formula  symmetry  system  theory  remark  result  experimental value
LaHg  P4/mmm, #123  cadmium-for-mercury substitution (Cd_{Hg}), doped with 12.5% cadmium and biaxially strained by +3% in the (001) plane  GGA-PBEsol  -  electronic density of states near the Fermi level (within about 0.4 eV) 1.108 states/eV per atom  -
B2 MgAg  Pm-3m  -  GGA-PBEsol  -  electronic density of states near the Fermi level (within about 0.4 eV) 0.281 states/eV per atom; Voigt–Reuss–Hill shear modulus 31.63 GPa; isotropic Young's modulus in the Voigt–Reuss–Hill (VRH) scheme 82.96 GPa; elastic constant C11 90.79 GPa; elastic constant C12 64.54 GPa; elastic constant C44 56.20 GPa  C11 = 83.8 GPa (single crystal, 300 K, ultrasonic pulse-echo), C12 = 56.4 GPa (at 300 K, by ultrasonic pulse-echo, on a single crystal), C44 = 51.7 GPa (beta', single crystal, 77 K)
TiMoS2Se2  P3m1, #156  -  r2SCAN+rVV10  -  electronic density of states near the Fermi level (within about 0.4 eV) 0.265 states/eV per atom  -
LaRu3Si2  P6/mmm, #191  antimony-for-silicon substitution (Sb_{Si}), 25% Sb doping  PBE+SOC  doubtful: the average over energy may be far from the value at the Fermi level itself, and can even change the other way  electronic density of states near the Fermi level (within about 0.4 eV) 0.820 states/eV per atom  -
Si4CGe3  Amm2, #38  neutral germanium monovacancy (V_{Ge}) (site 2 of 2), supercell of 32 atoms  GFN1-xTB (tight binding)  -  electronic density of states near the Fermi level (within about 0.4 eV) 0.243 states/eV per atom  -
Co2Ta3Nb3S12  P321, #150  -  LAK  -  electronic density of states near the Fermi level (within about 0.4 eV) 0.306 states/eV per atom  -
Pt2Pd  P-3m1  -  GGA-PBE  doubtful  electronic density of states near the Fermi level (within about 0.4 eV) 1.571 states/eV per atom  -
L12 NiPt3  Pm-3m  Mn substituting for Ni, 1 in 8  r²SCAN  -  electronic density of states near the Fermi level (within about 0.4 eV) 1.112 states/eV per atom; spin polarisation near the Fermi level -35.35 %; max. atomic spin moment m_s 3.975 μ_B  -
RuNi  R-3m, #166  -  LDA  -  electronic density of states near the Fermi level (within about 0.4 eV) 1.350 states/eV per atom  -
In3GaN4  Pm-3m, #221  -  GGA-PBEsol  doubtful  electronic density of states near the Fermi level (within about 0.4 eV) 0.081 states/eV per atom  -
Fe2NiAl3  P-3m1, #164  -  r²SCAN  doubtful  electronic density of states near the Fermi level (within about 0.4 eV) 0.406 states/eV per atom  -
AgTe2Se  I4/mmm  -  r2SCAN+D4  doubtful  electronic density of states near the Fermi level (within about 0.4 eV) 0.450 states/eV per atom  -